Formula & Space group & Case & Theory & Remark & Result & experiment \\
\hline
(110) monoclinic AuO3Ta surface & #12 & - & r2SCAN+rVV10 & about 0.3 eV less on a face of like energy & CBM depth below vacuum (semi-local functional) 4.58 eV; semilocal ionization energy 6.28 eV & - \\
monoclinic AlCaNaO7Si2 & #4 & - & r2SCAN & - & ΔEf -3.10 eV per atom & - \\
Ag16Cd7SnSi8S32 & Cm & - & r2SCANh & - & average volume per atom 22.4 Å3/atom & - \\
tetragonal As8Ba8F8MgZn7 & #119 & - & r2SCANh & - & magnetization M 0.00 μB/atom & - \\
Cs2GeSe3 & C2/m & - & HSE06+D3 & - & ΔEf -1.05 eV per atom & - \\
CoHPO3·H2O & Pca21 & - & HSE06 & - & calculated band gap Eg 4.57 eV & - \\
rhombohedral InNaS2 & #166 & - & HSE06+D3 & - & calculated direct band gap 3.13 eV; calculated Eg (with SOC) 2.88 eV; theoretical density 4.23 g cm⁻³; formation energy with respect to competing phases -87 meV per atom & band gap = 2.3 eV \\
monoclinic Ca8Fe6HgO48Si16Zn & #5 & - & r2SCAN+U & - & theoretical density 3.88 g cm⁻³; formation energy with respect to competing phases 35 meV per atom & - \\
cubic BaO3Zr & - & - & r2SCAN & - & theoretical density 6.18 g cm⁻³; formation energy with respect to competing phases -52 meV per atom; cohesion energy 6.85 eV per atom & density = 6.26 g/cm³ (cubic, theoretical density) \\
(211) FeB-type HfSi surface & - & slab: large & RPBE & - & H adsorption energy (RPBE) -0.84 eV & - \\
tetragonal As4Mg & #92 & - & r2SCAN+rVV10 & - & hydrogenic donor ionization energy ED 89.2 meV; aB* of a hydrogen-like donor 5.7 Å; static relative permittivity εr screening a point charge 14.3 & - \\
(112) orthorhombic CuMgZn surface & #74 & - & r2SCAN & - & specific surface energy 1.40 J m⁻² & - \\
orthorhombic H3La2O9P3 & #62 & - & r2SCAN & - & average volume per atom 12.6 Å3/atom & volume = 12.57 Å³/atom (295 K, diffraction) \\
rhombohedral B2CrO6Y & #148 & - & r2SCAN+U & - & average volume per atom 10.2 Å3/atom & - \\
Zn2TeSe & P-4m2 & Ag on Zn's site & the study of a defect (r2SCAN+rVV10, against HSE06's band edges) & - & defect formation energy for a midgap Fermi level, minimized over the allowed atomic chemical potentials 0.35 eV & - \\
(21-34) rhombohedral GeInTe2 surface & #166 & - & r2SCAN+rVV10 & - & specific surface energy 0.41 J m⁻² & - \\
(100) monoclinic ScSe4Te surface & #12 & - & r2SCAN+rVV10 & - & specific surface energy 0.17 J m⁻² & - \\
triclinic Mg15PbS8Se16Zn8 & #1 & - & r2SCANh & - & calculated Eg (with SOC) 2.68 eV; theoretical density 3.74 g cm⁻³; formation energy with respect to competing phases 50 meV per atom & - \\
(001) tetragonal GeMg3Te16Zn12 surface & #119 & - & r2SCAN & - & specific surface energy 0.39 J m⁻² & - \\
orthorhombic Al5Cu3Y2 & #72 & - & r2SCAN & - & elongation of the Wulff shape 1.08; Wulff shape flatness 1.01; surface area fraction of the dominant form on the equilibrium crystal shape 26 %; average surface energy of the equilibrium crystal shape 1.484 J m⁻²; formation energy ΔEf for a 5 nm crystallite -0.274 eV per atom; Wulff shape sphericity Ψ 0.96 & - \\
monoclinic FeO5SbSr & #15 & - & r2SCAN & - & calculated band gap Eg 2.26 eV & - \\
La4Mg & I4/mmm & (110) surface & r2SCAN+rVV10 & - & specific surface energy 0.89 J m⁻² & - \\
rhombohedral Al4C5Zr2 & #166 & - & r2SCAN & - & average volume per atom 12.0 Å3/atom & Al4C5Zr2 (R3m): volume = 11.86 Å³/atom (diffraction) \\
(101) orthorhombic GeIrSc surface & #62 & - & r2SCAN & on (101), next to Ge, Ir and Sc & DFT-r2SCAN energy of side-by-side H2 dissociation products -0.75 eV & - \\
auricupride (AuCu3) & - & (111) face, sites: 1 & the study of adsorption in the RPA (on RPBE's orbitals and r2SCAN's structures) & - & H2O adsorption energy (RPA) -0.25 eV; NH3 adsorption energy (RPA) -0.49 eV; H2O adsorption energy minus NH3 adsorption energy in the random phase approximation 0.24 eV & - \\
GeNb2Te4 & P21/c & (001) surface & r2SCAN+D4 & - & specific surface energy 0.13 J m⁻² & - \\
monoclinic La2O5Si & - & - & HSE06 & - & static k value 14.2 & - \\
Hg3BeSe4 & I-42m & - & r2SCAN+rVV10 & - & calculated band gap Eg 0.28 eV & - \\
orthorhombic Ag20Au15Ti & #25 & - & r2SCAN & - & compression modulus 123 GPa & - \\
beta-BiFeO3 & Pnma & - & r2SCAN+U & - & magnetization M 0.00 μB/atom & BiFeO3 (perovskite): saturation moment per atom = 0.01 μB (in a saturating field, 5 K, weak ferromagnetism of canted antiferromagnet, epitaxial film, SQUID magnetometry) \\
(110) tetragonal HgMgS2 surface & #122 & - & r2SCAN & - & valence band maximum below the vacuum level 6.36 eV & - \\
triclinic Ir7N16Zr & #1 & - & r2SCAN & - & compression modulus 329 GPa & - \\